DFT results

formula, space group, case, method, remark, result, measured
Al7As6Sb, R3m, -, PBE0-1/3, -, calculated largest spacing between adjacent energy levels near the Fermi level 2.264 eV; calculated electronic gap between occupied and empty levels 2.264 eV, -
tetragonal francium lithium magnesium telluride (FrLiMgTe2), I-4m2, -, HSE06, -, calculated largest spacing between adjacent energy levels near the Fermi level 3.071 eV; calculated electronic gap between occupied and empty levels 3.071 eV, -
trigonal Zn2SeTe, P3m1, "indium replacing zinc (In_Zn) (next to 1 Se and 3 Te), 1 out of 18", r²SCAN+D4, -, calculated largest spacing between adjacent energy levels near the Fermi level 0.995 eV; calculated electronic gap between occupied and empty levels 0.000 eV, "undoped ZnSe0.5Te0.5 (alloy, F-43m): band gap = 2.12 eV"
BeCu2SiS4, I-42m, -, HSE06, -, calculated largest spacing between adjacent energy levels near the Fermi level 2.757 eV; calculated electronic gap between occupied and empty levels 2.757 eV, -
monoclinic yttrium scandium gallium nitride (Y2Sc3GaN6), C2/m, "neutral scandium monovacancy (V_Sc) (site 2 of 2), supercell size: 36 atoms", LDA, -, calculated largest spacing between adjacent energy levels near the Fermi level 0.843 eV; calculated electronic gap between occupied and empty levels 0.000 eV, -
SiBiTe3, -, "germanium replacing bismuth (Ge_Bi) in a sheet, 1 out of 6", HSE06, -, calculated largest spacing between adjacent energy levels near the Fermi level 1.340 eV; M_tot per cell 1 μB; largest local spin magnetic moment μ_spin 0.120 μB, -
chalcopyrite CuAlSe2, I-42d, -, PBEsol+D3(BJ), -, calculated largest spacing between adjacent energy levels near the Fermi level 1.175 eV; calculated electronic gap between occupied and empty levels 1.175 eV, band gap = 2.67 eV (direct)
orthorhombic aluminium tetraoxycarbide, Cmc21, "germanium replacing oxygen (Ge_O) (site 2 of 3), 1 out of 16", HSE06, -, calculated largest spacing between adjacent energy levels near the Fermi level 1.213 eV; calculated electronic gap between occupied and empty levels 0.707 eV, -
MgCd4S2Se3, Cm, -, B3PW91, -, calculated largest spacing between adjacent energy levels near the Fermi level 2.155 eV; calculated electronic gap between occupied and empty levels 2.155 eV, -
Ba3InSe4Br, Fmmm, "Cl substituting for Br, 1 in 4", DD-r²SCANH, -, calculated largest spacing between adjacent energy levels near the Fermi level 3.875 eV; calculated electronic gap between occupied and empty levels 3.875 eV, -
triclinic cadmium mercury sulfide (CdHg5S6), P1, -, rVV10, -, calculated largest spacing between adjacent energy levels near the Fermi level 0.995 eV; calculated electronic gap between occupied and empty levels 0.995 eV, -
monoclinic Bi3SbSe3, P21/m, "magnesium replacing bismuth (Mg_Bi) (next to 1 Sb and 5 Se), 1 out of 12", HSE06, "doubtful: the cells may differ in a second way, such as a distortion that only some of them made, so their differences needn't come from the stated change", calculated largest spacing between adjacent energy levels near the Fermi level 0.808 eV; calculated electronic gap between occupied and empty levels 0.000 eV, -
rhombohedral cadmium zinc telluride (Cd3Zn4Te7), R3m, "gallium replacing zinc (Ga_Zn) (site 4 of 4), 8.33% Ga substitution", PBEsol, "doubtful: the k-mesh, or the interpolation on it, may be too coarse", calculated largest spacing between adjacent energy levels near the Fermi level 0.352 eV, -
rhombohedral CaCoC2O6, R-3, -, HSEsol, -, calculated largest spacing between adjacent energy levels near the Fermi level 4.272 eV; calculated electronic gap between occupied and empty levels 4.272 eV; largest local spin magnetic moment μ_spin 2.718 μB, -
Cs2MoF6, P-3m1, -, HSE06, doubtful: the cell's symmetry or starting geometry may have kept it from a lower structure, calculated largest spacing between adjacent energy levels near the Fermi level 4.129 eV; calculated electronic gap between occupied and empty levels 2.246 eV, -
monoclinic SnSi6Ge7, Cm, -, DD-r²SCANH, -, calculated largest spacing between adjacent energy levels near the Fermi level 0.871 eV; calculated electronic gap between occupied and empty levels 0.871 eV, -
tetragonal In2GaAsSb2, I-4m2, "neutral antimony monovacancy (V_Sb), supercell size: 30 atoms", HSE06, -, calculated largest spacing between adjacent energy levels near the Fermi level 0.849 eV; calculated electronic gap between occupied and empty levels 0.000 eV, -
cubic barium ferroniobate, Fm-3m, -, r2SCAN, not the ground state, calculated largest spacing between adjacent energy levels near the Fermi level 1.010 eV; calculated electronic gap between occupied and empty levels 1.010 eV, -
monoclinic barium lanthanum niobium oxide (Ba2LaNbO6), C2/m, -, SG4, -, calculated largest spacing between adjacent energy levels near the Fermi level 3.145 eV; calculated electronic gap between occupied and empty levels 3.145 eV, -
ScInGa2N4, C2/m, "Cd substituting for Ga, 1 in 8", PBEsol, -, calculated largest spacing between adjacent energy levels near the Fermi level 1.348 eV; calculated electronic gap between occupied and empty levels 0.000 eV, -
tetragonal sodium thallium niobium oxide (Na2TlNbO4), I-42m, -, HSE06, -, calculated largest spacing between adjacent energy levels near the Fermi level 4.585 eV; calculated electronic gap between occupied and empty levels 4.585 eV, -
tetragonal tin titanium oxide (Sn2TiO4), P42/mbc, "gallium replacing tin (Ga_Sn), 1 out of 8", HSE06, -, calculated largest spacing between adjacent energy levels near the Fermi level 1.252 eV; calculated electronic gap between occupied and empty levels 1.252 eV; M_tot per cell 1 μB; largest local spin magnetic moment μ_spin 0.148 μB, "Sn2TiO4 (P42/mbc): optical gap = 1.5 eV (roughly, the onset of the photovoltage, at an unstated temperature, by surface photovoltage spectroscopy, on a powder)"
tetragonal cesium silver carbide (CsAgC2), P42/mmc, "neutral interstitial hydrogen (H_i), supercell size: 32 atoms", DD-r²SCANH, doubtful, calculated largest spacing between adjacent energy levels near the Fermi level 2.556 eV, -
chalcopyrite zinc tin diphosphide, I-42d, -, HSE06, -, calculated largest spacing between adjacent energy levels near the Fermi level 1.705 eV; calculated electronic gap between occupied and empty levels 1.705 eV, "band gap = 1.45 eV (chalcopyrite, 300 K, direct, undoped)"
InAl3As3Sb, C2, -, DD-RSH-CAM, -, calculated largest spacing between adjacent energy levels near the Fermi level 1.341 eV; calculated electronic gap between occupied and empty levels 1.341 eV, -
monoclinic HfZrGe2O8, Pm, -, HSE06, -, calculated largest spacing between adjacent energy levels near the Fermi level 3.902 eV; calculated electronic gap between occupied and empty levels 3.902 eV, -
tetragonal Mg2Cd3Se2Te3, I-4m2, -, DD-PBE0, -, calculated largest spacing between adjacent energy levels near the Fermi level 2.099 eV; calculated electronic gap between occupied and empty levels 2.099 eV, -
LiNbO2, R3m, "Ta substituting for Nb, 1 in 13", DD-RSH-CAM, -, calculated largest spacing between adjacent energy levels near the Fermi level 2.674 eV; calculated electronic gap between occupied and empty levels 2.674 eV, -
monoclinic NbOBrI2, C2/m, -, PBEsol, -, calculated largest spacing between adjacent energy levels near the Fermi level 0.617 eV; calculated electronic gap between occupied and empty levels 0.617 eV, -
monoclinic BiAt, C2/m, "lead replacing bismuth (Pb_Bi) (5-fold site), 1 out of 12", r²SCANh, doubtful, calculated largest spacing between adjacent energy levels near the Fermi level 0.437 eV; calculated electronic gap between occupied and empty levels 0.437 eV; M_tot per cell 1 μB, -
monoclinic MgGeNb2O8, Cm, "neutral oxygen monovacancy (V_O) (site 6 of 8), supercell size: 36 atoms", vdW-DF-C09, -, calculated largest spacing between adjacent energy levels near the Fermi level 1.934 eV; calculated electronic gap between occupied and empty levels 1.934 eV, -
SnGeSi14, F-43m, -, CAM-B3LYP, -, calculated largest spacing between adjacent energy levels near the Fermi level 3.449 eV; calculated electronic gap between occupied and empty levels 3.449 eV, -